First-principles data

Al1 Si2 Sr1 [P-3m1, no. 164] by SevenNet-l3i5 (machine-learned potential) => formation enthalpy -0.33 eV per atom
Cd2 Hg3 Se5 [R3m, no. 160], on the lattice of Hg3Zn2Se5 by SevenNet-0 (machine-learned potential) (remark: without LO-TO splitting) => maximum zone-center phonon frequency (no LO-TO splitting) 199 1/cm
Sn2Pb3Se2Te3 [R3m] by TM (remark: doubtful: it includes the strain energy of another functional's geometry) => formation enthalpy -0.41 eV per atom
Mg2 Se1 Te1 [R-3m, no. 166] by r2SCAN => m_e* 0.26 m_0
Ag1 Au1 La2 [Amm2, no. 38] by BEEF-vdW => theoretical band gap E_g 0.00 eV
Hf2 Se8 Sn1 Zr1 [P3m1, no. 156] by rVV10 => formation enthalpy -1.04 eV per atom
chalcopyrite CuBSe2, +0.5% biaxial strain in the (001) plane by HSE06 => theoretical band gap E_g 2.38 eV
O1 Sr1 Te1 Zn1 [P63mc, no. 186] by PBEsol => minimum optical phonon frequency ω_min at the Γ point (imaginary modes negative) 37.45 1/cm, relative permittivity ε_r (electronic contribution, averaged over directions) 6.283, lattice thermal conductivity at room temperature, averaged over x, y and z 4.192 W/(m·K), basal-plane (⊥ c) lattice thermal conductivity at room temperature 5.330 W/(m·K), c-axis phonon thermal conductivity κ_ph at room temperature 1.915 W/(m·K), mean phonon thermal conductivity κ_ph at room temperature, excluding phonon-isotope scattering 4.257 W/(m·K)
β-WO3 [Pbcn, no. 60], -1% uniaxial strain along [100] by HSE06 => theoretical band gap E_g 2.69 eV; vs experiment: unstrained WO3 (phase not stated): band gap = 2.8 eV (orthorhombic)
Nb1 Ta1 [Fd-3m, no. 227] by PBEsol+DMFT => largest long-lived d-shell local moment in the paramagnetic state 0.129 Bohr magnetons, maximum instantaneous local moment of a d shell 1.735 Bohr magnetons
Al4 Cu1 Rh3 [P4/mmm, no. 123] by PBEsol => density of electronic states g(E) within roughly 0.2 eV on either side of the Fermi level 0.226 states/eV per atom, shear modulus (VRH average) 98.94 GPa, E_Hill 252.4 GPa, c11 309.2 GPa, c12 127.5 GPa, c13 137.9 GPa
Ag1 Lu1 Mg1 Pd1 [F-43m, no. 216] by LDA => density of electronic states g(E) within roughly 0.2 eV on either side of the Fermi level 0.578 states/eV per atom, ⟨v_F⟩ 6.835 10⁵ m/s
Ga3 Hf5 O3 Zr1 [Cm, no. 8] by r2SCAN => average distance between Hf and its 3 nearest neighbours 2.308 Å, average distance between Zr and its 3 nearest neighbours 2.344 Å
As5 P1 Ta6 [P-62m, no. 189] by MACE-MPA-0 (machine-learned potential) => average volume per atom 17.0 A^3/atom
Ga3P2As [P3m1] by HSE06 => theoretical smallest direct gap 2.184 eV
Al1 C1 W2 [P63/mmc, no. 194] by PET-OMat-S (machine-learned potential) => formation enthalpy -0.01 eV per atom
In1 S2 Sc1 [P63/mmc, no. 194] by HSE06 => formation enthalpy -1.47 eV per atom
Al2 B1 P3 [P3m1, no. 156], +3% uniaxial strain along [0001] by WC => average volume per atom 17.8 A^3/atom
Mo3 Nb5 [Cmmm, no. 65] by SevenNet-0 (machine-learned potential) (remark: without LO-TO splitting) => maximum zone-center phonon frequency (no LO-TO splitting) 193 1/cm
NaTlZnS2 [C2/m], on the lattice of NaTlCdS2 by LDA => theoretical smallest direct gap 1.193 eV
CuAl2-type FeGe2 by HSEsol => density of electronic states g(E) within roughly 0.2 eV on either side of the Fermi level 0.209 states/eV per atom, spin polarisation in the vicinity of the Fermi level 53.98 %, highest spin moment of any atom 2.535 Bohr magnetons; vs experiment: ordered moment = 1.2 μB (for Fe)
O6 Pb1 Sr1 W1 [P312, no. 149] by r2SCAN => average volume per atom 15.2 A^3/atom
V3In [Pm-3n] by PBEsol => density ρ 7.534 g/cm3, average nearest-neighbor distance 2.525 Å, cell parameter a 4.905 Å, average distance from the In site to its 12 nearest neighbors 2.742 Å
Pb3SeTe2 [C2/c] by B3LYP => theoretical smallest direct gap 1.418 eV